GGA-PBEsol predicts that Ga2GeSe in I-42d has a volume of 23.6 Å³ per atom.

r²SCAN gives trigonal ordered Zr₀.₅Ti₁.₅C in No. 164 a volume of 14.4 Å³ per atom.

r2SCAN+rVV10 gives trigonal CaN₂Zn₂ in No. 164 a volume of 12.1 Å³ per atom.

r²SCAN gives tetragonal Ga₄Ti₂Zr in No. 139 a volume of 16.5 Å³ per atom.

r2SCAN+rVV10 gives L10 TiGa in P4/mmm a volume of 15.3 Å³ per atom.

r²SCAN gives NbV2P in P42/n (no spin) a volume of 14.0 Å³ per atom.

r²SCAN gives monoclinic B₃FeRh₆ in No. 8 a volume of 11.4 Å³ per atom.

HSE predicts that CsGdS4 in P4/nbm has a volume of 26.1 Å³ per atom.

Experimentally, MgTe (P63mc) has a volume of 33.00 Å³/atom (diffraction). r2SCAN+rVV10 gives NaCl-type MgTe a volume of 26.0 Å³ per atom.

r²SCAN predicts that tetragonal H₄HfNb₂ in No. 88 has a volume of 9.6 Å³ per atom.

Experiment gives B2MnO6Sn (R-3) a volume of 10.15 Å³/atom (diffraction). r2SCAN+U gives tusionite (B₂MnO₆Sn) a volume of 10.1 Å³ per atom.

r²SCAN gives trigonal ordered Sr₀.₅Ca₀.₅Te in No. 164 a volume of 35.0 Å³ per atom.